DFT results

compound & space group & functional & formation energy [eV per atom] & measured \\
\hline
Ta$_9$N$_8$ & P$\bar{6}$m2 & r²SCAN & -1.12 & - \\
Li6Ir2O7 & C2/m & r²SCAN & -1.57 & - \\
NaHf2O3(BO3) & P21/c & r²SCAN & -3.22 & - \\
Mn$_2$WO$_7$ & Immm & r²SCAN+U+rVV10 & -1.77 & - \\
NiS$_2$ & Pnnm & r²SCAN+rVV10 & -0.45 & NiS2 (Pa-3): formation enthalpy = -125 kJ/mol \\
ReRuIr$_2$ & Cmcm & r²SCAN & -0.21 & - \\
Ti$_5$Si & R32 & r²SCAN & -0.30 & - \\
Cu$_2$Mo$_2$O$_5$ & P2/m & r²SCAN & -1.56 & - \\
Sc2TaS5 & P-1 & r²SCAN+rVV10 & -1.77 & - \\
FeGaGe$_2$ & P$\bar{3}$m1 & r²SCAN & 0.13 & - \\
Nb2V5Cu3 & P-3m1 & r²SCAN & 0.03 & - \\
TiV$_2$C & P4/nmm & r²SCAN & -0.49 & - \\
beta-cristobalite SiO$_2$ & I$\bar{4}$2d & PBE0 & -2.94 & SiO2 (P3121): formation enthalpy = -910.9 kJ/mol (298 K, Kubaschewski thermochemical tables) \\
Mn$_4$OsIrPd$_4$ & Amm2 & r²SCAN & -0.17 & - \\
TiNb$_2$O$_6$ & P4$_2$/mnm & r²SCAN+U & -3.00 & - \\
NaLi3Fe4Mo4O20 & Cm & r²SCAN+U & -1.91 & - \\